| formula | space group | case | measured | theory | remark | result |
|---|---|---|---|---|---|---|
| CrNiSe2 | P-3m1 | - | - | HSE | doubtful | maximum local spin moment 3.476 Bohr magnetons |
| PdPt3Ge2Si2 | Pm, no. 6 | - | - | vdW-DF-cx | - | density of states within about 0.2 eV of the Fermi energy 0.255 states/eV per atom |
| CuPt-ordered InGaSb2 | R3m | +1.5% biaxial strain in the (0001) plane | - | GGA-PBEsol | - | strain along the (0001) plane normal -0.866 % |
| ThV2H2 | P6/mmm, no. 191 | - | - | PET-OMat-S (machine-learned potential) | - | formation enthalpy 0.04 eV per atom |
| zinc-blende NbN | F-43m, no. 216 | - | NbN (phase not stated): formation enthalpy -56.2 kcal/mol (298 K) | GGA-PBE | doubtful: it includes the strain energy of another functional's geometry | formation enthalpy -0.72 eV per atom |
| L12 Ni3Pt | Pm-3m, no. 221 | - | - | rSCAN | - | average volume per atom 11.9 Å3/atom |
| AlNbO4 | P-4m2, no. 115 | - | AlNbO4 (C2/m): static permittivity 12 (ceramic, at microwave frequency) | GGA-PBE | - | static ε_r 186.1 |
| Li6Hf2S7 | C2/c, no. 15 | - | - | HSE06@PBE | - | theoretical E_g 2.96 eV |
| Sc4N3F3 | C2, no. 5 | -1% [100] uniaxial strain | - | GGA-PBEsol | doubtful | m_e* 1.94 m_e |
| Li8TiO6 | R-3, no. 148 | - | - | GGA-PBEsol | doubtful | m_e* 3.68 m_e |
| Ti4Rh5Ni | P4/mmm, no. 123 | - | - | GGA-PBEsol | - | formation enthalpy -0.65 eV per atom |
| CdBe4STe4 | Imm2, no. 44 | - | - | GGA-PBE | - | average volume per atom 23.1 Å3/atom |
| MnAs | P63/mmc | on the lattice of MnSb | unstrained MnAs (NiAs type, P63/mmc): saturation moment per atom 1.7 μB (0 K) | GGA-PBEsol | - | net magnetization 1.77 μ_B/atom |
| AgAl5Se8 | F-43m, no. 216 | biaxial ε_∥ = -1.5%, (001) plane | - | MACE-MPA-0+D3(BJ) (machine-learned potential) | - | average volume per atom 21.3 Å3/atom |
| Ni5Al3 | Cmmm, no. 65 | at the lattice parameters of Ni5Ga3 | - | GGA-PBEsol | - | density of states within about 0.2 eV of the Fermi energy 0.459 states/eV per atom |
| Mg2CoO3F | Pnma, no. 62 | - | - | PBE+U | - | theoretical band gap on the k-point mesh, which may exceed the true gap (0 if below 0.1 eV) 1.73 eV |
| ordered Mg0.5Zn2.5Sb2 | P-42m, no. 111 | at 4.5 GPa | - | PBEsol+D3(BJ) | doubtful | density of states within about 0.2 eV of the Fermi energy 0.172 states/eV per atom |
| Pb2SnTiO6 | R3m, no. 160 | +1.6% [0001] uniaxial strain | - | GGA-PBE | - | average volume per atom 13.6 Å3/atom |
| Co2Sn | P6_3/mmc, no. 194 | at 6 GPa | Co2Sn (P63/mmc) at ambient pressure: volume 12.62 Å³/atom (diffraction) | r²SCAN | - | average volume per atom 13.3 Å3/atom |
| ordered In0.5Ga0.5AlO3 | R3, no. 146 | - | - | GGA-PBEsol | doubtful | directional harmonic mean hole mass ⟨1/m_h*⟩⁻¹ 1.681 m_e |
| Cs2Se | P63/mmc | at 1 GPa | - | GGA-PBE | doubtful | directional harmonic mean hole mass ⟨1/m_h*⟩⁻¹ 0.875 m_e |
| NdSn2Pb | P4/mmm, no. 123 | - | - | LDA | - | density of states within about 0.2 eV of the Fermi energy 3.865 states/eV per atom; spin polarization near the Fermi level 86.71 %; maximum local spin moment 3.376 Bohr magnetons |
| ordered Na0.5Li0.5NbO3 | R3, no. 146 | ε = -2.4% along [0001], all other strain components zero | - | HSE06@PBE | - | theoretical E_g 5.21 eV |
| CdCl2 | P-3m1, no. 164 | - | CdCl2 (R-3m): volume 24.94 Å³/atom (diffraction) | LDA | - | average volume per atom 22.0 Å3/atom |